DFT results

| Formula | Space group | Theory | Formation energy [eV atom⁻¹] | experiment |
|---|---|---|---|---|
| B2 ScRu | Pm-3m | BEEF-vdW | -0.56 | formation enthalpy -89 kJ/mol (give or take 0.023, by direct synthesis calorimetry) |
| InSb2Se4Br | C2/m | r²SCANh | -0.52 | - |
| GdCd4O(BO3)3 | Cm | BEEF-vdW | -2.04 | - |
| Heusler Ru2MnSi | Fm-3m | vdW-DF2 | -0.28 | - |
| MgZn2-type GdRu2 | - | HSE06 | -0.26 | formation enthalpy -65.1 kJ/mol (powder, direct synthesis calorimetry) |
| SmNbO4 | C2/c | HSEsol | -3.35 | - |
| stannite Cu2ZnGeSe4 | I-42m | rVV10 | -0.33 | - |
| CrB-type ScSi | Cmcm | PBE | -0.84 | - |